| Crystal | Symmetry | System | observed | Theory | Calculated electronic band gap [eV] |
|---|---|---|---|---|---|
| (100)-oriented Cs2F5OSb surface | I4mm, #107 | 12.6 Å thick film | - | HISS | 5.98 |
| Ba4Cu4SSe4Te | P-1, #2 | - | - | B3PW91 | 2.19 |
| Nb4V2C3 | P31m | (10-10) surface, 9.1 Å film | - | HSE06 | 0.00 |
| 1T-palladium disulfide | P-3m1, #164 | - | PdS2 (Pbca): band gap 0.7 eV | rVV10 | 0.00 |
| PtPd8As2 | C2/m | - | - | HSE06 | 0.00 |
| Bi2Cu4In3Sn3 | Cm, #8 | - | - | r2SCAN | 0.00 |
| CoPt2Ni4 | - | (100) film, about 8 Å thick (on the ordered crystal's own axes), with Au for the outermost Pt | - | HSE06 | 0.00 |
| La6Co2N | C2/m | (110) surface, 3.7 Å film | - | HSE06 | 0.00 |